Computed values

HSE06 run on V₂Ni₁₃ (P1̄), (010) slab, slab thickness = 11.4 Å finished: work function = 4.51 eV
r²SCAN run on Mg₃Cd₃Se₄Te₂ (P1), neutral tellurium-site vacancy (V_Te) (next to 2 Cd and 2 Mg), 24-atom supercell, referenced to the pure elements finished: formation energy E_f = 2.68 eV
HSE06 run on AlB2-type MgB₂ (P6/mmm), (101̄1) slab, slab thickness = 10.6 Å finished: computed band-gap energy = 0.00 eV; vs experimental value: bulk MgB2 (P6/mmm): band gap 0 eV (a metal, no gap)
HSE06 run on Zr₂Rh₂Au (P4/mbm), (100) slab, slab thickness = 11.0 Å finished: computed band-gap energy = 0.00 eV